[BLYP+D3(BJ)] ordered Ga0.25Al0.75N in R-3m, -0.75% strain applied along the [1-100] axis: calculated E_g = 3.1 eV; vs expt.: Ga0.25Al0.75N (alloy, wurtzite, P63mc): band gap = 5.25 eV (film, 300 K, deep-UV photoluminescence)
[WC] B4P3Sb in P3m1: calculated E_g = 0.0 eV
[OFR2] MnSi4 in Im-3m: calculated E_g = 0.0 eV
[HSE] BaPbTi2O6 in P4mm: calculated E_g = 3.2 eV
[HSE] ordered Cs0.5Li0.5I in P4/nmm, +3% strain applied along the [001] axis: calculated E_g = 4.5 eV
[AM05] RhIn2 in I4/mcm: calculated E_g = 0.0 eV
[HISS] SrMg5 in P6/mmm: calculated E_g = 0.0 eV
[DSH] ordered Sc0.5In0.25Al0.25N in P3m1: calculated E_g = 3.0 eV
[DFT-LDA] Sr2AgZn in Amm2: calculated E_g = 0.0 eV
[HSE] Ca4NPTe in Cmcm, same cell size and shape as Ca4NAsTe: calculated E_g = 1.6 eV
[B1WC] Hg3Zn3Se4Te2 in Cm, under an applied pressure of 0.5 GPa: calculated E_g = 0.7 eV
[HSE] Li2SrS2 in P-3m1: calculated E_g = 4.2 eV